First-principles data

ordered HgSe0.5Te0.5 in R3m, #160, (11-20) face, film thickness 6.9 Å / PBE / electron affinity: 4.50 eV
WS2 in P63/mmc, #194, 2D sheet, 1-layer / rev-vdW-DF2 / ionization energy: 5.88 eV; vs measured: WS2 (R3m): ionisation energy = 5.74 eV (film, 1 layer)
Ga2AlSb3 in P3m1, #156 / PBE0 / theoretical widest gap near the Fermi level: 1.536 eV / theoretical gap between filled and empty levels: 1.536 eV
Sn3Ge6Se4S2Te3 in Cm, #8 / PET-OMAD-S (machine-learned potential) / formation energy: -0.25 eV/atom
RuNbO4 in Cmmm / PBEsol (remark: without LO-TO splitting) / highest zone-center phonon frequency: 691 cm-1
K5NaAu2O2 in I4/mmm / PBEsol / mean electron effective mass: 0.35 m_e
ZnSiN2 in P3m1, #156, Ge substitutional on N (next to 3 Si and 1 Zn), 1/18 substitution / MACE-MPA-0 (machine-learned potential) / substitution energy: 3.70 eV
In3Ga2AlP6 in Cm, #8, Zn substitutional on Ga (site 2 of 2), 1/6 substitution / r2SCAN (remark: doubtful) / substitution energy: 0.87 eV
V13Ni3 in P4/mmm, #123, neutral Ni-site vacancy (site 2 of 3), 32-atom host supercell, Ni-rich regime / PET-OMat-S (machine-learned potential) / formation energy: 2.07 eV
hexagonal Y2O2S in P-3m1, (11-20) surface, 5.6 Å film / PBEsol / surface energy: 1.34 J/m2
Ta2Si in I4/mcm, #140, (101) face, film thickness 3.9 Å / PBE / density of states within about 0.2 eV of the Fermi level: 0.820 states/eV per atom
anatase-type ZrO2 in I41/amd, La substituting for Zr, 1 in 18 / PBEsol / net spin moment of the cell: 1 μB / largest spin moment on one atom: 0.109 μB
stishovite (SiO2) in P42/mnm, #136, (100) face, film thickness 4.2 Å / HSE06@PBE / electron affinity: 3.76 eV; vs measured: SiO2 (phase not stated): electron affinity = 0.9 eV
ThTe3 in P21/m, #11, 2D sheet, 1-layer / rVV10 / formation energy: -0.86 eV/atom
Fe3NiB2 in Fmm2, #42 / MACE-MPA-0 (machine-learned potential) (remark: without LO-TO splitting) / highest zone-center phonon frequency: 496 cm-1
Ge3N4 in P31c, neutral N vacancy (site 4 of 4), 28-atom cell / PBE+D3(BJ) (remark: doubtful) / net spin moment of the cell: 0.285 μB / largest spin moment on one atom: 0.034 μB
Cs3K2Cl5 in P4/mmm, (110) surface, 5.7 Å film / BLYP / ionization energy: 4.97 eV
MgAu2SiO4 in P-3m1, neutral Mg-on-Au antisite, 32-atom cell, from the pure elements / PBE / formation energy: -4.50 eV
Cu8O2SeS in F-43m, #216 / PBEsol / theoretical band gap: 1.18 eV
ordered Mg0.25Zn0.75O in P3m1, #156, Mn substitutional on Zn (site 3 of 3), 1/12 substitution / r2SCAN / net spin moment of the cell: 5 μB / largest spin moment on one atom: 4.429 μB
YScGeSiO7 in P1 / PBEsol (remark: doubtful) / hole mass (harmonic mean over directions): 2.290 m_e
alpha-NaS in P-62m, #189, (10-10) face, film thickness 17.7 Å / PBEsol (remark: doubtful: it includes the strain energy of another functional's geometry) / surface energy: 0.45 J/m2
MgSiO3 in C2/m, #12 / TPSS / hole mass (harmonic mean over directions): 2.540 m_e
orthorhombic FeB4 / PBEsol / volume: 7.0 Å³/atom; vs measured: volume = 7.28 Å³/atom (diffraction)